Computed values

We ran PBEsol on IrAu3 (space group I4/mmm) and found that its density of electronic states g(E) within roughly 0.2 eV on either side of the Fermi level is 1.086 states/eV per atom, its ⟨vF⟩ is 2.734 10⁵ m/s, its Hill shear modulus is 41.18 GPa, its Young's modulus (Voigt–Reuss–Hill average) is 116.1 GPa, its stiffness matrix element C11 is 248.1 GPa and its stiffness matrix element C12 is 189.5 GPa. We ran r2SCAN+rVV10 on orthorhombic boron nitride (BN) (space group Fmm2, no. 42) (-1% (010) biaxial strain) and found that its lattice constant a is 2.479 Å, its length of lattice vector b is 6.524 Å, its lattice constant c is 4.286 Å, its crystallographic density Dx is 2.378 g/cc, its average nearest-neighbor distance ⟨dNN⟩ is 1.430 Å and its min. B–1NN distance is 1.430 Å. Measurements on unstrained BN (zincblende, F-43m) find a density of 3.45 g/cm³ (298 K). We ran LDA on alpha-ruthenium tetraphosphide and found that its frequency of the lowest Γ-point optical mode (negative values denote imaginary frequencies) is 187.8 cm^-1. We ran LDA+SOC on cubic intermetallic Co3Al (space group Fm-3m, no. 225) and found that its density of electronic states g(E) within roughly 0.2 eV on either side of the Fermi level is 1.399 states/eV per atom, its highest spin magnetic moment among all atomic sites is 1.536 Bohr magnetons and its largest magnitude of the atomic orbital moment μL is 0.095 Bohr magnetons. When monoclinic SrY2F8 (strontium yttrium fluoride) (space group C2/m, no. 12) is calculated with PBEsol, the hole effective mass (harmonic mean over directions) is 3.837 mₑ, the Hill shear modulus is 21.36 GPa, the Young's modulus (Voigt–Reuss–Hill average) is 59.24 GPa, the Hill-averaged Poisson ratio is 0.387 and the vL (polycrystal) is 4.897 km s⁻¹. When TaAl3 (space group P4/mmm) is calculated with LDA, the volume per atom is 16 Å^3/atom. When TaAl3 (I4/mmm) is measured, the volume is 15.75 Å³/atom (293 K, diffraction). We ran r2SCAN on L12 Fe3Ga (space group Pm-3m) (-2% biaxial strain in the (001) plane) and found that its net spin moment is 1.8 μB per atom. We ran LDA on orthorhombic TaMo2Si6 (tantalum molybdenum silicide) (space group C222, no. 21) (remark: doubtful: it includes the strain energy of another functional's geometry) and found that its E_form is -0.5 eV/atom. When CaZn2WAs4 (space group I-42m) is calculated with r2SCAN+SOC, the density of electronic states g(E) within roughly 0.2 eV on either side of the Fermi level is 0.076 states/eV per atom. We ran AM05 on monoclinic CaH4O2BrCl (space group Cm, no. 8) and found that its E_form is -1.5 eV/atom. When rhombohedral In2TeSe (space group R3m, no. 160) is calculated with mBEEF, the hole effective mass (harmonic mean over directions) is 0.193 mₑ. When orthorhombic intermetallic WPd2 (space group Immm, no. 71) is calculated with r2SCAN+rVV10+SOC, the volume per atom is 15 Å^3/atom. We ran HSE06 on orthorhombic intermetallic Ti8ZnCd (space group Cmmm, no. 65) and found that its volume per atom is 17 Å^3/atom. When YAlCO (space group R-3m) is calculated with PBEsol, the hole effective mass (harmonic mean over directions) is 0.403 mₑ, the Hill shear modulus is 108.2 GPa, the Young's modulus (Voigt–Reuss–Hill average) is 265.6 GPa, the stiffness matrix element C11 is 311.1 GPa and the stiffness matrix element C12 is 77.02 GPa. We ran SCAN on rhombohedral In2B2P3Sb (space group R3m, no. 160) and found that its density of electronic states g(E) within roughly 0.2 eV on either side of the Fermi level is 0.024 states/eV per atom. We ran r2SCAN on RhPt2Zn (space group C2/m) and found that its lattice constant a is 5.519 Å, its length of lattice vector b is 7.570 Å, its lattice constant c is 2.748 Å, its crystallographic density Dx is 16.16 g/cc, its average nearest-neighbor distance ⟨dNN⟩ is 2.713 Å and its average distance from Zn to its 12 nearest neighbors is 2.728 Å. We ran r2SCAN+D3(BJ) on trigonal CdBeZn2S4 (cadmium beryllium zinc sulfide) (space group P3m1, no. 156) (applied [1-100]–[0001] shear of +4.5%) and found that its calculated VBM–CBM gap is 2.3 eV. When Bi4O2S2TeSe (space group Cm) is calculated with HSE06+D3(BJ), the frequency of the lowest Γ-point optical mode (negative values denote imaginary frequencies) is 38.77 cm^-1. When tetragonal ZrMo2N3 (zirconium molybdenum nitride) (space group P4/mmm, no. 123) is calculated with HSE06 (remark: doubtful: it includes the strain energy of another functional's geometry), the E_form is -0.6 eV/atom. We ran r2SCAN on orthorhombic K3Na6As2P (space group Immm, no. 71) and found that its static dielectric constant κ is 15. We ran rSCAN on monoclinic ZnCdSn2P2As2 (space group C2, no. 5) and found that its average electron effective mass is 0.04 mₑ. We ran r2SCAN+SOC on hexagonal Nb2BSb (space group P6_3/mmc, no. 194) and found that its E_form is -0.5 eV/atom. We ran HISS on tetragonal ScNb2Si (scandium niobium silicide) (space group P4/mmm, no. 123) and found that its frequency of the lowest Γ-point optical mode (negative values denote imaginary frequencies) is 162.0 cm^-1. When CeCoGe3 (space group I4mm) (+0.5% uniaxial strain along [100]) is calculated with HSE06, the density of electronic states g(E) within roughly 0.2 eV on either side of the Fermi level is 0.409 states/eV per atom, the elastic strain energy is 0.036 meV per atom and the σ_uniaxial (tensile > 0) is 0.509 GPa. When tetragonal Ca3SbBrCl2 (space group P4/mmm, no. 123) is calculated with PET-OMAD-S (machine-learned potential), the E_form is -1.9 eV/atom. When trigonal Y2HfP3 (yttrium hafnium phosphide) (space group P-3m1, no. 164) is calculated with AM05, the density of electronic states g(E) within roughly 0.2 eV on either side of the Fermi level is 0.256 states/eV per atom. We ran r2SCAN+rVV10 on perovskite strontium ferrate(IV) and found that its density of electronic states g(E) within roughly 0.4 eV on either side of the Fermi level is 0.165 states/eV per atom, its spin polarization P close to the Fermi level is 7.36 % and its highest spin magnetic moment among all atomic sites is 3.273 Bohr magnetons. In the lab, it shows an ordered moment of 2.7 μB (cubic perovskite, for Fe, spiral order, near-stoichiometric oxygen). When tetragonal intermetallic Hf4PtPd (space group P4/mmm, no. 123) (uniaxially strained by -2.4% along [001]) is calculated with PBEsol, the frequency of the lowest Γ-point optical mode (negative values denote imaginary frequencies) is 61.97 cm^-1. When tetragonal intermetallic CdNbPt2 (space group P4/mmm, no. 123) is calculated with PBEsol (remark: without LO-TO splitting), the highest-frequency Γ mode without LO–TO splitting is 232 cm^-1. We ran r2SCAN on tetragonal K2BaTa2O7 (potassium barium tantalum oxide) (space group I4/mmm, no. 139) and found that its average electron effective mass is 0.46 mₑ. We ran HSE06 on monoclinic Sn6S3TeSe2 (space group Cm, no. 8) and found that its E_form is -0.3 eV/atom. We ran PET-OMat-S (machine-learned potential) on orthorhombic intermetallic Hf2Ni2Sn (space group Cmmm, no. 65) and found that its frequency of the lowest Γ-point optical mode (negative values denote imaginary frequencies) is 89.16 cm^-1.